Y5Ga3 (P4/ncc): theory against experiment

Volume. Experiment gives 25.85 Å³/atom (diffraction). Calculations give 25.88 Å³/atom with r2SCAN meta-GGA.